With PET-OMat-S (machine-learned potential), we obtain for RbKZn2As2 [P-3m1] a bulk modulus K of 30 GPa. With HSEsol, we obtain for 2H-ScCuO2 [P63/mmc] a calculated minimum vertical band gap of 3.718 eV. Experiment gives ScCuO2 (3-layer polytype, R-3m) an optical gap of 3.88 eV (powder, UV-vis absorption spectra). Calculations on Mg3ZnSi2O8 [Cm] (+3% uniaxial strain along [001]) with DFT (PBEsol) yield a lowest zone-center optical phonon frequency (negative if imaginary) of 73.55 cm-1. With hybrid DFT (HSE06), we obtain for Pb4GeS3Se2 [I4mm] a mass density of 7.114 g/cm³, an average nearest-neighbour interatomic distance of 2.783 Å, a length of lattice vector a of 4.211 Å, a lattice parameter c of 30.43 Å and an average Ge-site bond length (6 nearest neighbors) of 2.969 Å.